{"compound": "thallium pyrovanadate (Tl4V2O7)", "space_group": "No. 164", "method": "an optimally tuned hybrid with spin-orbit coupling", "computed band gap [eV]": 3.81}
{"compound": "SrV3O6", "space_group": "No. 71", "method": "r²SCAN", "computed band gap [eV]": 0.00}
{"compound": "La2Cu2Ag", "space_group": "No. 127", "method": "r²SCAN", "computed band gap [eV]": 0.00}
{"compound": "rock-salt MgS", "space_group": "Fm-3m", "method": "GW (G0W0@r2SCAN)", "computed band gap [eV]": 4.79}
{"compound": "PbYCuS3", "space_group": "No. 62", "method": "r2SCAN+rVV10", "computed band gap [eV]": 1.84}
{"compound": "Ti2Ta3Mo4", "space_group": "I4/mmm", "method": "DFT-LDA", "computed band gap [eV]": 0.00}
{"compound": "Cu2CdGeTe2S2", "space_group": "C2", "method": "HSE", "computed band gap [eV]": 1.05}
{"compound": "Zn7MnHf8F48", "space_group": "No. 148", "method": "PBE0", "computed band gap [eV]": 6.56}
{"compound": "Hg5O4Cl2", "space_group": "No. 72", "method": "DD-r2SCANH with spin-orbit coupling", "computed band gap [eV]": 1.85}
{"compound": "LiMgN", "space_group": "Pnma", "method": "evGW0", "computed band gap [eV]": 4.33, "experiment": "LiMgN (alloy, Fm-3m): band gap = 3.3 eV"}
{"compound": "cubic aluminum arsenide", "method": "G0W0 with spin-orbit coupling", "computed band gap [eV]": 2.34, "experiment": "band gap = 2.16 eV (298 K)"}
{"compound": "Cu2ZnGeTe2S2", "space_group": "No. 1", "method": "HSE", "computed band gap [eV]": 1.14}
{"compound": "YAlTeO6", "space_group": "No. 163", "method": "HSE", "computed band gap [eV]": 5.64}
{"compound": "Rb3I2Br", "space_group": "No. 71", "method": "HSE", "computed band gap [eV]": 4.92}
{"compound": "Y8Al7RhO24", "space_group": "P-1", "method": "r2SCAN0", "computed band gap [eV]": 5.92}
{"compound": "beta-GaAlO3", "method": "HSE", "computed band gap [eV]": 5.20, "experiment": "GaAlO3 (alloy, R-3c): band gap = 6.45 eV (film, XPS energy-loss onset)"}